Te in P3121, -0.5% uniaxial strain along [0001] | PBEsol+D3(BJ) (remark: doubtful: it relaxed to a cell whose proportions differ from the given one's by over 8%; without LO-TO splitting) | highest phonon wavenumber at q = 0 (without LO–TO splitting): 128 cm⁻¹ [expt.: unstrained Te (crystalline tellurium (helical chains), P3121): highest zone-centre phonon 144 cm⁻¹ (Raman spectroscopy)]
ZnIn₂SnN₄ in I4̄ | r2SCAN (remark: without LO-TO splitting) | highest phonon wavenumber at q = 0 (without LO–TO splitting): 623 cm⁻¹